First-principles data

formula & space group & case & experimental value & functional & result \\
\hline
CsTa(PO4)2 & P-3m1 & - & - & HSE & computed energy band gap 4.89 eV \\
LaNiGa & P21/c & (20-1) surface, no spin & - & r²SCAN & surface formation energy 1.09 J/m² \\
cubic Ca$_{2}$RuH$_{6}$ & Fm$\bar{3}$m, no. 225 & reaction: release_H2 & - & the RPA on a reaction (on r2SCAN's orbitals) & RPA H$_{2}$ release energy 1.87 eV per molecule \\
cubic SiAs$_{4}$Te$_{8}$ & F$\bar{4}$3m, no. 216 & - & - & r2SCAN+rVV10 & E$_{form}$ 0.01 eV/atom \\
PtTe2 & P-3m1 & - & PtTe2 (layered 1T, P-3m1): band gap 0.5 eV (monolayer, scanning tunneling spectroscopy) & r2SCAN+rVV10 & computed energy band gap 0.00 eV \\
orthorhombic ordered Cs$_{0.5}$Li$_{0.5}$LaS$_{2}$ & Cmcm, no. 63 & - & - & TASK & computed direct–fundamental bandgap difference (TASK) 0.03 eV \\
As16S17 & P1 & - & - & r²SCAN & E$_{form}$ -0.15 eV/atom \\
monoclinic MgZn$_{2}$Te$_{3}$ & Cc, no. 9 & - & - & G0W0 with spin-orbit coupling & computed energy band gap 2.75 eV \\
Ba4Hf3O10 & I4/mmm & - & - & G₀W₀@r2SCAN, before the exciton & computed G₀W₀ quasiparticle gap (excitonic effects neglected) 5.76 eV \\
orthorhombic K$_{2}$PtAs$_{2}$ & Cmcm, no. 63 & - & - & r²SCAN & V/N 28.1 Å³ per atom \\
TiRh & P4/mmm & temperature: 1600 & - & PET-OMat, by classical dynamics & mean α$_{L}$ (300–1600 K) from uMLIP molecular dynamics 14.2 ppm/K \\
D019 Ti$_{3}$Ga & P6$_{3}$/mmc, no. 194 & - & - & PBEsol+DMFT at 600 K with a fixed double counting, paramagnetic & gap in the paramagnetic DMFT spectral function 0.0 eV; DMFT mass enhancement 1/Z 1.25; Sommerfeld constant per formula unit calculated within DMFT 8.8 mJ/(mol K²); maximum DMFT instantaneous local moment √⟨m_z²⟩ 1.67 μB; maximum single-axis long-lived local moment of the paramagnetic phase from DMFT 0.16 μB \\
V3Zn & Cmmm & - & - & GGA-PBEsol & V/N 13.0 Å³ per atom \\
cubic Fe$_{21}$Al$_{2}$B$_{6}$ & Fm$\bar{3}$m, no. 225 & (100)-oriented surface & - & r²SCAN & surface formation energy 2.55 J/m² \\
rhombohedral AlSiTe & R$\bar{3}$m, no. 166 & - & - & DD-r2SCANH with spin-orbit coupling & smallest vertical gap relative to the band gap E$_{g}$, both from DD-r2SCANH 0.31 eV \\
tetragonal Fe$_{2}$Ni$_{9}$Cu & P4/mmm, no. 123 & - & - & r²SCAN & K$_{0}$ 209 GPa \\
monoclinic Y(NO$_{3}$)$_{3}$ & P2$_{1}$/c, no. 14 & - & - & HSE & computed direct band gap 5.37 eV; computed band gap including spin-orbit coupling 5.37 eV \\
monoclinic Mn$_{3}$(AsO$_{4}$)$_{2}$ & P2$_{1}$/c, no. 14 & - & - & r2SCAN+U & density 4.32 g/cc; signed distance to the hull of all other phases (positive above) -17 meV per atom \\
SrCaSn & Pnma & (201) surface & - & r2SCAN+rVV10 & surface formation energy 0.83 J/m² \\
orthorhombic Sr$_{2}$Au$_{3}$Ga$_{5}$ & Ibam, no. 72 & - & - & r²SCAN & E$_{form}$ -0.62 eV/atom \\
tetragonal La$_{2}$Pd$_{3}$P$_{4}$ & P$\bar{4}$m2, no. 115 & - & - & HSE & B (HSE06) 119 GPa; modulus of rigidity from HSE06 62 GPa; modulus of elasticity (HSE06) 159 GPa \\
cubic Mo$_{4}$Co$_{2}$C & Fd$\bar{3}$m, no. 227 & - & - & r²SCAN & E$_{form}$ -0.01 eV/atom \\
A15 Mo$_{3}$Ir & - & (321)-oriented surface & - & r²SCAN & surface formation energy 3.00 J/m² \\
orthorhombic Si$_{2}$(CN$_{2}$)N$_{2}$ & Aea2, no. 41 & - & - & HSE & computed energy band gap 5.77 eV \\